Calculated properties

RbCuZrSe3 (No. 63); DFT (PBEsol); cell parameter a 3.853 Å; b-axis lattice constant 15.181 Å; c lattice constant 10.080 Å; vs experiment: a = 3.895 Å (single crystal, 293 K, single-crystal X-ray diffraction, on the paper's own axes)
lanthanum calcium oxoborate (No. 8); optB88-vdW; cell parameter a 8.149 Å; b-axis lattice constant 16.104 Å; c lattice constant 3.622 Å; ∠(a, c) 101.27 deg; vs experiment: a = 8.166, b = 16.076, c = 3.631 Å (295 K, powder XRD, on the paper's own axes)
filled skutterudite LaFe4Sb12; HSEsol; cell parameter a 9.120 Å; vs experiment: a = 9.139 Å
La3LuSe6 (Pnnm); RPBE; cell parameter a 14.949 Å; b-axis lattice constant 17.992 Å; c lattice constant 4.234 Å; vs experiment: a = 14.62, b = 17.574, c = 4.154 Å (single crystal, 193 K, single-crystal X-ray diffraction, on the paper's own axes)
Hf5Sn3 (No. 193); r²SCAN0; cell parameter a 8.391 Å; c lattice constant 5.694 Å; vs experiment: a = 8.39 Å (Mn5Si3 type)
MoSi2-type OsAl2; vdW-DF3-opt2; cell parameter a 3.171 Å; c lattice constant 8.300 Å; vs experiment: a = 3.162, c = 8.302 Å (MoSi2 type)
LaTi2Al20 (No. 227); DFT-LDA; cell parameter a 14.521 Å; vs experiment: a = 14.771 Å (298 K, diffraction)
rhenium tetraboride (No. 194); BEEF-vdW; cell parameter a 2.935 Å; c lattice constant 10.841 Å; vs experiment: a = 2.93, c = 10.815 Å (hexagonal, puckered boron layers linked by B2 dumbbells, 300 K, synchrotron powder XRD)
antifluorite rubidium(I) oxide; r²SCAN+D4; cell parameter a 6.730 Å; vs experiment: a = 6.742 Å (cubic)
EuGa2Se4 (No. 70); revPBE+D3; cell parameter a 12.711 Å; b-axis lattice constant 21.006 Å; c lattice constant 21.135 Å; vs experiment: a = 12.736, b = 21.336, c = 21.579 Å (diffraction, on the paper's own axes)
antiferroelectric orthorhombic sodium metaniobate (No. 57); vdW-DF3-opt2; cell parameter a 5.503 Å; b-axis lattice constant 5.576 Å; c lattice constant 15.493 Å; vs experiment: a = 5.503, b = 5.568, c = 15.516 Å (diffraction, on the paper's own axes)
delafossite LaCuO2 (No. 166); r²SCAN0; cell parameter a 3.832 Å; c lattice constant 16.955 Å; vs experiment: a = 3.833, c = 17.092 Å (delafossite)